DFT results

Q: What does EAM (force field) give for Mg2AuCu3 in R-3m, rhombohedral (remark: doubtful: it relaxed to a cell whose proportions differ from the given one's by over 8%; without LO-TO splitting)?
A: The top zone-centre optical mode is 258 cm^-1.

Task: estimate the r2SCAN meta-GGA result for Pd8SeS in P-4, tetragonal (+0.8% uniaxial strain along [100]).
Answer: DOS near EF (about ±0.2 eV) 0.486 states/eV per atom, E(ε) − E(0) 0.377 meV atom⁻¹ and uniaxial stress (tension positive) 0.957 GPa

Q: What does HSE06 hybrid DFT give for ScCuO3 in Pbcm, orthorhombic (on the lattice of YCuO3)?
A: The strong-absorption onset (α = 10 μm⁻¹) is 2.699 eV, the reflectance R at λ = 589 nm is 23.99 %, the n(589 nm) is 2.920, the extinction coefficient κ (λ = 589 nm) is 0.000, the n(193 nm) is 2.170 and the extinction coefficient κ (λ = 193 nm) is 0.846.

Task: estimate the DFT (PBEsol) result for MnRuZn4 in Immm, orthorhombic (remark: not the ground state).
Answer: magnetic moment per atom 0.61 μ_B/atom

Task: estimate the HSE06 hybrid DFT result for Pd8Ni3Pt in P1, triclinic (-1.6% uniaxial strain along [100]).
Answer: computed energy gap 0.00 eV

Task: estimate the HSEsol result for MgCdZn4O6 in P3, trigonal.
Answer: computed energy gap 2.43 eV

Task: estimate the DFT (PBEsol) result for Mg2CdZnTe4 in Cm, monoclinic.
Answer: conduction-band effective mass 0.13 m_0

Q: What does LC-ωPBE give for YLuTa2N4O2 in Fmm2, orthorhombic?
A: The strong-absorption onset (α = 10 μm⁻¹) is 6.854 eV, the reflectance R at λ = 589 nm is 15.76 %, the n(589 nm) is 2.317, the extinction coefficient κ (λ = 589 nm) is 0.000, the n(193 nm) is 2.898 and the extinction coefficient κ (λ = 193 nm) is 0.000.

Task: estimate the MACE-MPA-0 (machine-learned potential) result for MoPtCo in P2_1/m, monoclinic (remark: without LO-TO splitting).
Answer: top zone-centre optical mode 197 cm^-1

Task: estimate the DFT (PBEsol) result for FeCo3Pt in P2_1/m, monoclinic (+1.5% biaxial strain in the (001) plane, other dimensions held).
Answer: DOS near EF (about ±0.2 eV) 0.942 states/eV per atom, spin polarization ratio near the Fermi energy -61.62 %, maximum local spin moment 2.743 μ_B, E(ε) − E(0) 7.957 meV atom⁻¹ and mean in-plane stress σ∥ (positive = tensile) 7.106 GPa

Q: What does PET-OMat-S (machine-learned potential) give for UCuP2 in I4/mmm, tetragonal (+1.5% biaxial strain in the (001) plane)?
A: The E(ε) − E(0) is 4.550 meV atom⁻¹ and the mean in-plane stress σ∥ (positive = tensile) is 2.705 GPa.

Task: estimate the r2SCAN meta-GGA result for Hf3Si5Ge in C2.
Answer: average volume per atom 16.3 Å3/atom

Q: What does DFT-LDA give for CrNi3 in Pmmm, orthorhombic?
A: The average volume per atom is 10.1 Å3/atom.

Task: estimate the r2SCAN meta-GGA result for Mg2LuAu2Ga2 in R-3m, rhombohedral.
Answer: density 9.324 g cm⁻³, ⟨dNN⟩ 2.715 Å, lattice constant a 4.447 Å, lattice parameter c 23.62 Å and mean bond length between the Lu site and its 14 nearest neighbours 3.104 Å

Q: What does r2SCAN meta-GGA give for K2TeBrCl5 in I4mm (+2.4% uniaxial strain along [100])?
A: The E(ε) − E(0) is 0.925 meV atom⁻¹ and the uniaxial stress (tension positive) is 0.385 GPa.

Task: estimate the rev-vdW-DF2+U result for Cd2Al2SiGeO8F2 in C2, monoclinic.
Answer: hole conductivity effective mass (directional harmonic mean) 3.550 m_0

Q: What does r²SCAN+rVV10+SOC give for TaHf7N4 in P3m1, trigonal (+0.8% biaxial strain in the (0001) plane)?
A: The DOS near EF (about ±0.4 eV) is 0.520 states/eV per atom.

Q: What does r2SCAN meta-GGA give for Zn5CdB2P2O14 in P1, triclinic?
A: The hole conductivity effective mass (directional harmonic mean) is 1.924 m_0.

Task: estimate the r2SCAN meta-GGA result for Ag5PO4F2 in Amm2, orthorhombic (+3% uniaxial strain along [100]).
Answer: average volume per atom 13.9 Å3/atom

Task: estimate the LAK result for BaAl2Zr2O8 in P-3, trigonal.
Answer: average volume per atom 17.9 Å3/atom

Task: estimate the BLYP result for Hf4GaO8 in F-43m, cubic (-1.5% biaxial strain in the (001) plane).
Answer: DOS near EF (about ±0.4 eV) 0.226 states/eV per atom

Task: estimate the vdW-DF2 result for LiSr2CuO4 in P4/mmm, tetragonal.
Answer: arithmetic mean of the Voigt and Reuss shear moduli 44.24 GPa, VRH Young's modulus 113.7 GPa, elastic stiffness constant C11 212.3 GPa, elastic stiffness constant C12 35.96 GPa, elastic stiffness constant C13 33.57 GPa and elastic stiffness constant C33 168.6 GPa

Q: What does r²SCAN+D3(BJ) give for Mo3VS2Se6 in Pm?
A: The heat of formation is -0.82 eV/atom.

Q: What does PET-OMAD-S (machine-learned potential) give for GeSc2S4 in Fmmm?
A: The configurational energy (I-4m2 ordering taken as zero) is 31.25 meV atom⁻¹.

Task: estimate the DFT (PBEsol) result for beta-cobalt.
Answer: elastic stiffness constant C12 202.5 GPa, elastic stiffness constant C44 171.3 GPa, maximum local spin moment 1.690 μ_B, ν_VRH 0.292, vL (polycrystal) 6.598 km s⁻¹ and S-wave velocity of the polycrystalline material 3.574 km s⁻¹
When it is measured, the C12 is 160 GPa (298 K), the C44 is 92 GPa (298 K) and the Poisson's ratio is 0.337 (β (fcc), 298 K). When Co (P63/mmc) is measured, the transverse speed of sound is 3.049 km/s (298 K). When Co (cubic close-packed (fcc), nanocrystalline, Fm-3m) is measured, the ordered moment is 1.8 μB (film, 21.6 nm, for Co, 300 K, SQUID magnetometry). When Co (hcp, P63/mmc) is measured, the longitudinal speed of sound is 5798 m/s (polycrystal).

Task: estimate the PET-OMat-S (machine-learned potential) result for Ga3Sc2In2N7 in I4/mmm, tetragonal.
Answer: incompressibility 175 GPa

Task: estimate the PBEsol+DMFT result for Mn3SnGe2 in P6/mmm, hexagonal.
Answer: computed energy gap 0.00 eV

Q: What does DFT (PBEsol) give for Ta3WB4 in Cm (Cm order)?
A: The DOS near EF (about ±0.4 eV) is 0.280 states/eV per atom.

Task: estimate the DFT (PBEsol) result for hexagonal WC in P-6m2 (+1.5% uniaxial strain along [11-20]).
Answer: average volume per atom 10.4 Å3/atom
Measurements on unstrained WC (P-6m2) find a volume of 10.38 Å³/atom (diffraction).

Q: What does DFT-LDA give for Hf2SnSSe5 in P3m1, trigonal (remark: doubtful: the gap is so narrow that the bands may be inverted)?
A: The conduction-band effective mass is 0.41 m_0.

Q: What does r²SCAN+D3(BJ)-ATM give for C8H4N2Se2 in P2_1/c, monoclinic (at 0.5 GPa)?
A: The average volume per atom is 12.0 Å3/atom.

Q: What does r²SCAN+D4 give for In4SiS3 in Pmmm, orthorhombic?
A: The average volume per atom is 21.7 Å3/atom.